First-principles data

crystal, space group, system, method, remark, result, experiment
Hf2Pd intermetallic, I4/mmm, -, RPBE, -, DOS within ~0.2 eV of EF 0.711 states/eV per atom; average Fermi velocity 4.147 10⁵ m/s, -
Gd2GeSi, Amm2, -, GGA-PBEsol, -, DOS within ~0.2 eV of EF 0.686 states/eV per atom; average Fermi velocity 3.287 10⁵ m/s; spin polarisation in the vicinity of the Fermi level -25.10 %; largest atomic spin magnetic moment 6.877 μ_B, -
thallium gallium telluride TlGaTe2, R-3m, -, PET-OMAD-S (machine-learned potential), without LO-TO splitting, top zone-centre optical mode 150 cm-1, -
W2Mo5 intermetallic, C2/m, -1% [001] uniaxial strain, GGA-PBEsol, -, DOS within ~0.2 eV of EF 0.565 states/eV per atom; strain energy Es 1.732 meV per atom; uniaxial stress (tension positive) -3.504 GPa, -
SiGe7, P-43m, -, GGA-PBE, -, ΔEf 0.0 eV atom⁻¹, -
TaWCo4 intermetallic, F-43m, -, MACE-MPA-0 (machine-learned potential), -, B0 244 GPa, -
Al2NP, R3m, -2.25% [0001] uniaxial strain, r²SCAN+D3(BJ), doubtful: the gap is so narrow that the bands may be crossed or inverted, calculated minimum vertical band gap 0.105 eV, -
Fe2SSe, -, "sheet, +1.5% uniaxial strain along a shortest lattice vector", GGA-PBEsol, -, strain energy Es 1.139 meV per atom; uniaxial membrane stress (negative in compression) 0.916 N/m, -
molybdenum tin sulfide MoSn3S8, R-3m, -, rev-vdW-DF2, doubtful: it includes the strain energy of another functional's geometry, ΔEf -0.5 eV atom⁻¹, -
vanadium tantalum carbide VTa2C3, P-3m1, -, r²SCAN, -, ΔEf -0.7 eV atom⁻¹, -
rutile GeO2, P42/mnm, at 2.5 GPa, GGA-PBE, -, volume 10 Å^3/atom, GeO2 (P42/mnm) at ambient pressure: volume 9.22 Å³/atom (diffraction)
Cd2SnGeO6, R3, -, GGA-PBEsol, -, ρ 7.455 g/cm³; nearest-neighbor distance averaged over all atoms 1.987 angstrom; a-axis length 5.419 angstrom; lattice parameter c 13.46 angstrom; ⟨d⟩ from the Cd site to its 3 NNs 2.193 angstrom, -
barium strontium hafnium oxide BaSrHf2O6, Fm-3m, -, GGA-PBEsol, without LO-TO splitting, top zone-centre optical mode 846 cm-1, -
Cu6InSn intermetallic, P4/mmm, under biaxial strain of +0.5% in the (001) plane, PBE+D3(BJ), -, volume 14 Å^3/atom, -
CdIn2GeO6, P-6m2, at 15 GPa, GGA-PBE, -, DOS within ~0.2 eV of EF 0.085 states/eV per atom, -
Ba2ZrTiO6, P4/mmm, +1% uniaxial strain along [110], LDA, -, strain energy Es 1.011 meV per atom; uniaxial stress (tension positive) 2.664 GPa, -
lanthanum yttrium telluride LaYTe6, Amm2, -, PBE+D3(BJ), -, ΔEf -1.0 eV atom⁻¹, -
InGa3As3Sb, Cm, -, GGA-PBEsol, -, volume 26 Å^3/atom, -
NbPt2Al3, Pmc21, -, PET-OMat-S (machine-learned potential), -, volume 16 Å^3/atom, -
Tl3SbS3, R3m, +2.25% [11-20] uniaxial strain, GGA-PBEsol, doubtful, direction-averaged optical dielectric constant 11.39; orientationally averaged refractive index in the long-wavelength limit 3.374, -
Ti2SiGeO8, Immm, under biaxial strain of +1.5% in the (001) plane, r²SCAN, -, electron effective mass 0.71 m0, -
lanthanum lead tin oxide La2PbSnO6, P4/mmm, -, MACE-MPA-0 (machine-learned potential), -, lowest optical-branch frequency at the BZ center (negative for an imaginary mode) -243.8 cm-1, -
strontium ruthenium iridium oxide Sr4RuIrO8, C2/m, "biaxially strained by -3% in the (010) plane, cell otherwise fixed", GGA-PBEsol, -, DOS within ~0.4 eV of EF 0.420 states/eV per atom; spin polarisation in the vicinity of the Fermi level -0.60 %; mean in-plane stress σ∥ (positive = tensile) -11.78 GPa, -
Mg6SSe5, P3m1, -, PET-MAD-S 1.6 (machine-learned potential), -, B0 49 GPa, -
TiPtSi, Pnma, -, PBE+rVV10L, -, calculated E_gap 0.0 eV, -
zirconium molybdenum silicide ZrMo3Si8, C222, -, SevenNet-l3i5 (machine-learned potential), -, lowest optical-branch frequency at the BZ center (negative for an imaginary mode) 96.55 cm-1, -
Mg3ZnO4, Cm, -, LDA, -, volume 12 Å^3/atom, -
lithium indium aluminum sulfide Li2InAlS4, I-4, -, GGA-PBE, -, hole effective mass (harmonic mean over directions) 0.755 m0, -
Fe3Co2Pt, P-3m1, -, optB86b-vdW, -, magnetization M 2.0 μ_B/atom, -
BaFe2As2O8, R-3, -, PBE+U, -, largest atomic spin magnetic moment 3.790 μ_B, -
vanadium oxide V2O5, I4/mmm, -, MS2, -, DOS within ~0.2 eV of EF 0.259 states/eV per atom, -
Mn2CoNi intermetallic, Pmmm, under biaxial strain of +2% in the (001) plane, GGA-PBEsol, -, volume 11 Å^3/atom, -